Computed values

HSEsol run on ZrVAg (P4/nmm), at 2.5 GPa finished: N(E) within ~0.2 eV of E_F = 0.611 states/eV per atom
LDA run on tetragonal AgMgSn (I4mm, #107) (remark: doubtful) finished: N(E) within ~0.2 eV of E_F = 0.347 states/eV per atom, average band velocity magnitude at E_F = 10.65 10⁵ m/s
PBEsol run on L10 NiFe (P4/mmm), -3% uniaxial strain along [100] finished: N(E) within ~0.2 eV of E_F = 0.644 states/eV per atom, average band velocity magnitude at E_F = 4.469 10⁵ m/s, spin polarisation near the Fermi level = -20.97 %, largest local spin magnetic moment μ_spin = 2.495 μ_B, uniaxial stress σ (positive in tension) = -9.925 GPa; vs expt.: unstrained NiFe (alloy, Fm-3m): ordered moment 2.6 μB (for Fe, neutron diffuse scattering)
PBEsol run on tetragonal RuCu3Al4 (P4/mmm, #123) finished: N(E) within ~0.2 eV of E_F = 0.256 states/eV per atom
HSE06 run on Ga3In2N4Sb (Imm2) finished: N(E) within ~0.2 eV of E_F = 0.086 states/eV per atom
r2SCAN run on orthorhombic InGa2Si (Pmmm, #47) (remark: doubtful: the k-mesh, or the interpolation on it, may be too coarse) finished: N(E) within ~0.2 eV of E_F = 0.399 states/eV per atom, average band velocity magnitude at E_F = 9.954 10⁵ m/s
PBEsol run on tetragonal CaAl3Zn (I4mm, #107), on the lattice of CaMg3Zn finished: N(E) within ~0.2 eV of E_F = 0.360 states/eV per atom, Drude plasma energy ħω_p averaged over directions = 4.954 eV, free-carrier plasma energy in the ab plane = 5.539 eV, unscreened plasma frequency along c = 3.500 eV, direction-averaged ρλ = 17.13 10⁻¹⁶ Ω m², in-plane ρ_0 × λ (⊥ c) = 14.08 10⁻¹⁶ Ω m²
AM05 run on tetragonal Sr2AuCoSi2 (P-4m2, #115) (remark: not the ground state) finished: N(E) within ~0.2 eV of E_F = 0.740 states/eV per atom, spin polarisation near the Fermi level = -20.80 %, largest local spin magnetic moment μ_spin = 0.965 μ_B
PBEsol run on rhombohedral PdGaO2 (R-3m, #166) finished: N(E) within ~0.2 eV of E_F = 0.120 states/eV per atom, polycrystalline shear modulus in the Voigt-Reuss-Hill approximation = 76.77 GPa, E_Hill = 202.6 GPa, elastic constant C11 = 276.2 GPa, elastic constant C12 = 110.7 GPa, elastic constant C13 = 103.4 GPa
mBEEF run on hexagonal IrCu3 (P-6m2, #187) finished: N(E) within ~0.2 eV of E_F = 0.607 states/eV per atom
HSE06 run on cubic W3Mo (Fm-3m, #225) (remark: doubtful) finished: N(E) within ~0.2 eV of E_F = 0.379 states/eV per atom
PBEsol run on trigonal Fe2Al3 (P-3m1, #164) (remark: not the ground state) finished: N(E) within ~0.2 eV of E_F = 0.845 states/eV per atom, spin polarisation near the Fermi level = -53.55 %, polycrystalline shear modulus in the Voigt-Reuss-Hill approximation = 59.90 GPa, E_Hill = 154.1 GPa, elastic constant C11 = 201.8 GPa, elastic constant C12 = 113.3 GPa
MS0 run on hexagonal SnNi3Ge2 (P6/mmm, #191) finished: N(E) within ~0.2 eV of E_F = 0.556 states/eV per atom
TM run on tetragonal TaIr2Cu (I4/mmm, #139) finished: N(E) within ~0.2 eV of E_F = 0.516 states/eV per atom, average band velocity magnitude at E_F = 5.350 10⁵ m/s
PBEsol run on AlScCu2O2Te2 (P4mm) finished: N(E) within ~0.2 eV of E_F = 0.239 states/eV per atom
HSE06 run on rhombohedral Pd (R-3m, #166) finished: N(E) within ~0.2 eV of E_F = 1.624 states/eV per atom